Formula  Symmetry  Case  Functional  Volume per atom [Å³ per atom]  experiment
Sm5Ir3  P4/ncc  -  DFT-r2SCAN  24.8  -
BaGa2Te4  #97  -  DFT-HSE06  35.6  -
Ca3Ge4Pd4  #71  -  DFT-PBEsol  18.5  -
Li2MgPb  #225  -  DFT-PBEsol  19.1  volume 19.49 Å³/atom (diffraction)
CaLaN4  #5  -  r2SCAN+rVV10  13.7  -
Y4Zr3O12  P1  -  DFT-HSE06  13.0  -
V2O3  C2/c  -  r2SCAN+U  10.1  volume 10.01 Å³/atom (diffraction)
Bi7ZrSb24Se48  Cm  -  r2SCAN+rVV10  28.1  -
N33Zr32  #215  no spin  DFT-r2SCAN  12.1  -
CeCoGa  #12  -  DFT-PBEsol  17.6  -
alpha-zinc pyrovanadate  #15  -  DFT-r2SCAN  13.2  Zn2V2O7 (C2/m): volume 12.71 Å³/atom (diffraction)
rock-salt silver(I) fluoride  -  -  DFT-r2SCAN  14.9  volume 14.89 Å³/atom (diffraction)
Gd2Ir2Mg  #71  -  DFT-r2SCAN  21.2  -
Ag2GaInSe4  #82  -  r2SCAN+rVV10  26.0  -
Ga4Sr3  #71  -  DFT-r2SCAN  28.8  -
Bi3LaTe6  #160  -  r2SCAN+rVV10  36.1  -
As2CoO6Tc  #15  -  r2SCAN+U  13.2  -
Cu5Ga9Se16  #115  -  DFT-r2SCAN  22.8  -
ordered MgTe0.5Se0.5  #160  -  DFT-r2SCAN  29.8  -
isoferroplatinum (FePt3)  -  -  DFT-r2SCAN  14.7  volume 14.42 Å³/atom (diffraction)
CoInRu6  #123  -  DFT-r2SCAN  14.0  -
galena (PbS)  Fm-3m  -  r2SCAN+rVV10  26.3  volume 25.86 Å³/atom (120 K, diffraction)
ordered Ta1.5Nb0.5Se  #99  -  r2SCAN+rVV10  18.9  -
BiInTe2  #166  -  r2SCAN+rVV10  33.0  -